Calculated properties

formula & symmetry & case & method & remark & result & observed \\
\hline
Co2AgCu3 & P4/mmm & - & PBEsol & - & density of states within about 0.2 eV of the Fermi level 0.911 states/eV per atom; spin polarisation near the Fermi level -70.19 %; largest spin moment on one atom 1.634 μB & - \\
cubic AuCuInZr & F-43m & in the ZrRhCuIn lattice & WC & - & density of states within about 0.2 eV of the Fermi level 0.355 states/eV per atom; mean Fermi velocity 6.347 10⁵ m/s & - \\
monoclinic Co$_{2}$Ge$_{4}$Hf$_{3}$ & C2/m & - & HSE06 & - & density of states within about 0.2 eV of the Fermi level 0.345 states/eV per atom & - \\
hexagonal CaInSb & P6$_{3}$/mmc & pressurized to 2 GPa & r2SCAN & - & density of states within about 0.2 eV of the Fermi level 0.459 states/eV per atom & - \\
orthorhombic CuO$_{2}$Sr & - & under +3.38% shear between [001] and [100] & LDA & - & density of states within about 0.2 eV of the Fermi level 0.170 states/eV per atom & - \\
LiBi & P63/mmc & - & WC & doubtful & density of states within about 0.2 eV of the Fermi level 0.394 states/eV per atom & - \\
MnFe4Al3 & P4/mmm & +1% uniaxial strain along [001] & HISS & doubtful: it relaxed to a cell whose proportions differ from the given one's by over 8% & density of states within about 0.2 eV of the Fermi level 0.204 states/eV per atom; spin polarisation near the Fermi level -5.88 %; largest spin moment on one atom 4.207 μB; energy relative to the unstrained cell 21.89 meV/atom; uniaxial stress, positive in tension 8.466 GPa & - \\
CuZnO2 & P3m1 & +2% uniaxial strain along [1-100], other dimensions held & r²SCAN+rVV10 & - & density of states within about 0.2 eV of the Fermi level 0.707 states/eV per atom; mean Fermi velocity 2.103 10⁵ m/s & - \\
hexagonal AuPt$_{5}$ & P-62m & - & MN12-L & - & density of states within about 0.2 eV of the Fermi level 1.568 states/eV per atom & - \\
hexagonal NbO$_{3}$Sr & P6$_{3}$mc & pressurized to 15 GPa & r²SCAN+rVV10+SOC & doubtful: the k-mesh, or the interpolation on it, may be too coarse & density of states within about 0.2 eV of the Fermi level 0.051 states/eV per atom & - \\
BaRhPb3 & I4mm & - & PBEsol & - & density of states within about 0.2 eV of the Fermi level 0.470 states/eV per atom; shear modulus (Hill average) 22.38 GPa; Young's modulus (Hill average) 59.58 GPa; elastic constant C11 99.38 GPa; elastic constant C12 31.29 GPa; elastic constant C13 45.71 GPa & - \\
W2B3 & Cmcm & on the lattice of Cr2B3 & PBEsol & - & density of states within about 0.2 eV of the Fermi level 0.308 states/eV per atom; shear modulus (Hill average) 340.4 GPa; Young's modulus (Hill average) 883.6 GPa; Poisson's ratio (Hill average) 0.298; longitudinal speed of sound in a polycrystal 8.249 km/s; transverse speed of sound in a polycrystal 4.426 km/s & - \\
AgMnSe2 & R3m & - & SCAN & - & density of states within about 0.2 eV of the Fermi level 0.323 states/eV per atom; mean Fermi velocity 4.072 10⁵ m/s; spin polarisation near the Fermi level 100 %; largest spin moment on one atom 3.852 μB & - \\
rhombohedral Au$_{4}$B & R-3m & - & SCAN & - & density of states within about 0.2 eV of the Fermi level 0.324 states/eV per atom & - \\
tetragonal Cu$_{4}$Ti$_{3}$ & I4/mmm & [001] axis strained uniaxially by -2.4% & r2SCAN & - & density of states within about 0.2 eV of the Fermi level 0.393 states/eV per atom; spin polarisation near the Fermi level -8.53 %; largest spin moment on one atom 0.371 μB; energy relative to the unstrained cell 4.166 meV/atom; uniaxial stress, positive in tension -3.926 GPa & unstrained Cu4Ti3 (I4/mmm): ordered moment = 0.17 μB (single crystal, for Ti, 5 K, single-crystal neutron diffraction) \\
rhombohedral CoHf$_{4}$Ir$_{2}$ & R-3m & - & r2SCAN & - & density of states within about 0.2 eV of the Fermi level 0.463 states/eV per atom; spin polarisation near the Fermi level 40.53 %; largest spin moment on one atom 1.451 μB & - \\